eveite Mn2(AsO4)(OH): theory against experiment

Density
- expt.: 3.76 g/cm³ (eveite, measured specific gravity)
- expt.: 3.67 g/cm³ (eveite)
- calculated, r²SCAN+U: 3.74 g/cm³

Volume
- expt.: 13.04 Å³/atom (293 K, diffraction)
- calculated, r²SCAN+U: 13.1 Å³/atom